According to PET-OMat-S+D3(BJ) (machine-learned potential), Cd4S2SeTe (#38) (remark: without LO-TO splitting) has a highest-frequency Γ mode without LO–TO splitting of 263 cm-1.
At the HSE06 level, Pb2GeSn (#156) (remark: without LO-TO splitting) shows a highest-frequency Γ mode without LO–TO splitting of 188 cm-1.
According to PBEsol, ScPdAg (#63) (remark: without LO-TO splitting) has a highest-frequency Γ mode without LO–TO splitting of 247 cm-1.
According to HSE06, Nb4B2SnS (#187) (remark: without LO-TO splitting) has a highest-frequency Γ mode without LO–TO splitting of 670 cm-1.
According to CHGNet 0.3.0 (machine-learned potential), Sn5GeSi3C3 (#8) (remark: without LO-TO splitting) has a highest-frequency Γ mode without LO–TO splitting of 549 cm-1.
According to r2SCAN, NiCu3In2 (#164) (remark: without LO-TO splitting) has a highest-frequency Γ mode without LO–TO splitting of 198 cm-1.
At the PBEsol level, Nb5Hf (C2/m) (-0.5% uniaxial strain along [100]) (remark: without LO-TO splitting) shows a highest-frequency Γ mode without LO–TO splitting of 198 cm-1.
According to PBEsol, Cu2HgSnS4 (#121) ((001) plane strained biaxially by -1.5%) (remark: without LO-TO splitting) has a highest-frequency Γ mode without LO–TO splitting of 341 cm-1.
According to PET-OMAD-S (machine-learned potential), Ba2RhNbO6 (#225) (remark: without LO-TO splitting) has a highest-frequency Γ mode without LO–TO splitting of 756 cm-1.
At the PBEsol level, TiNb5W2Al4 (#107) (remark: without LO-TO splitting) shows a highest-frequency Γ mode without LO–TO splitting of 333 cm-1.
At the PBEsol level, Ba2SbZnN (#123) (remark: without LO-TO splitting) shows a highest-frequency Γ mode without LO–TO splitting of 318 cm-1.
At the PET-OMAD-S+D3(BJ) (machine-learned potential) level, HfSSe (P3m1) (remark: without LO-TO splitting) shows a highest-frequency Γ mode without LO–TO splitting of 323 cm-1.
At the PBEsol level, MgAgBi (#186) (remark: without LO-TO splitting) shows a highest-frequency Γ mode without LO–TO splitting of 171 cm-1.
According to r2SCAN, Cu2CdSnS2Te2 (#42) (at 2 gigapascals) (remark: without LO-TO splitting) has a highest-frequency Γ mode without LO–TO splitting of 308 cm-1.
When BaSi2 (orthorhombic, Pnma) is measured, the highest zone-centre phonon is 486 cm⁻¹ (film, Raman microscopy). At the MACE-MPA-0 (machine-learned potential) level, BaSi2 (P6/mmm) (+1% uniaxial strain along [11-20]) (remark: without LO-TO splitting) shows a highest-frequency Γ mode without LO–TO splitting of 303 cm-1.
According to SevenNet-0 (machine-learned potential), HfPt2 (#63) (remark: without LO-TO splitting) has a highest-frequency Γ mode without LO–TO splitting of 138 cm-1.
According to PET-OMat-S (machine-learned potential), Y6In2GaP3 (#12) (remark: without LO-TO splitting) has a highest-frequency Γ mode without LO–TO splitting of 304 cm-1.
At the PBEsol level, SrAgCuSi2 (#119) (remark: without LO-TO splitting) shows a highest-frequency Γ mode without LO–TO splitting of 375 cm-1.
At the r2SCAN level, Co3Cu (#139) (remark: without LO-TO splitting) shows a highest-frequency Γ mode without LO–TO splitting of 272 cm-1.
At the PBEsol level, Pb2SnSeS2 (#15) (remark: without LO-TO splitting) shows a highest-frequency Γ mode without LO–TO splitting of 212 cm-1.
At the r²SCAN+rVV10 level, tungsten(V) oxytribromide (#12) (uniaxial strain ∥ [100]: +1%) (remark: without LO-TO splitting) shows a highest-frequency Γ mode without LO–TO splitting of 532 cm-1.
At the PBEsol level, Y2NiAg (#38) (lattice fixed to that of Y2PtAg) (remark: without LO-TO splitting) shows a highest-frequency Γ mode without LO–TO splitting of 175 cm-1.
According to r2SCAN, GdTi2Mn3 (P4/mmm) (remark: not the ground state; doubtful; without LO-TO splitting) has a highest-frequency Γ mode without LO–TO splitting of 223 cm-1.
At the PET-MAD-S 1.6 (machine-learned potential) level, Ca2Li3 (#164) (remark: without LO-TO splitting) shows a highest-frequency Γ mode without LO–TO splitting of 396 cm-1.